Simulation summary

[PET-OMat-S+D3(BJ) (machine-learned potential)] zirconium orthosilicate [I41/amd, no. 141]: mean κ_lat (T = 300 K) = 19.36 W/m·K, in-plane (⊥ c) lattice thermal conductivity at 300 K = 17.97 W/m·K, lattice thermal conductivity parallel to c (300 K) = 22.16 W/m·K, mean κ_lat of the monoisotopic crystal at T = 300 K = 19.75 W/m·K [observed: thermal conductivity 5.02 W/(m K) (zircon, ceramic, 298 K), thermal conductivity 0.0401 W/(cm K), or 4.01 W/(m K) (zircon, single crystal, in the basal plane, 318.7 K, natural crystal with some impurity), thermal conductivity 4.8 W/(m K) (zircon, along c, 298 K)]
[hybrid DFT (HSE06)] Ta2Nb3WC6 [P3m1, no. 156] (remark: doubtful: it includes the strain energy of another functional's geometry): formation energy per atom = -0.5 eV atom⁻¹
[hybrid DFT (HSE06)] LuScO2S [P4mm, no. 99], keeping the LaScO2S lattice: calculated band gap = 4.0 eV
[DFT (r2SCAN)] L12 Ni3Sn [Pm-3m, no. 221], -0.8% strain applied along the [001] axis: mass per unit volume = 9.780 g/cm^3, average nearest-neighbor distance = 2.601 Å, minimum first-shell coordination distance d_min of Ni = 2.601 Å, distance from nickel to the furthest atom in its first coordination sphere = 2.615 Å, mean transverse strain ε_trans = 0.282 %
[hybrid DFT (HSE06)] NbPtZn [P-6m2, no. 187]: calculated band gap = 0.0 eV
[SOGGA] rutile germania: atomic volume = 9 Å3/atom [observed: volume 9.22 Å³/atom (diffraction)]
[PET-OMat-S (machine-learned potential)] MgSnAsP [I212121, no. 24]: lowest optical phonon frequency at Γ (imaginary shown as negative) = 74.45 1/cm
[MS2] Cr3B4 [Immm, no. 71]: N(E) within ~0.2 eV of EF = 0.575 states/eV per atom
[DFT (PBEsol)] AgPF4 [P4/mmm, no. 123]: atomic volume = 12 Å3/atom
[r2SCAN+D3(BJ)-ATM] zinc-blende ZnSe [F-43m], -3% uniaxial strain along [001]: lowest optical phonon frequency at Γ (imaginary shown as negative) = 208.6 1/cm, mean high-frequency relative permittivity = 6.400, mean long-wavelength refractive index = 2.530 [observed: unstrained ZnSe (F-43m): refractive index 2.4 (mean value); unstrained ZnSe (cubic, F-43m): electronic permittivity 5.9]
[AM05] HfZrMn4 [F-43m, no. 216], +1% strain applied along the [110] axis: net magnetic moment μ = 0.5 μ_B/atom
[MGGAC] 8H-silicon carbide: calculated band gap = 2.5 eV [observed: band gap 2.86 eV (8H, indirect, exciton gap)]